Simulation summary

crystal, space group, functional, "minimum vertical gap E_g,dir in qsGW [eV]", measured
CsRbAu2, Fm-3m, QSGW, 3.38, -
HB3O5, P21, QSGW, 12.48, -
Tl4BrCl3, Im-3m, QSGW, 4.06, -
chalcopyrite magnesium silicon phosphide, -, QSGW, 2.65, "band gap 2.34 eV (chalcopyrite, UV-vis-NIR transmittance)"
BaAlBO4, P3c1, QSGW, 8.91, -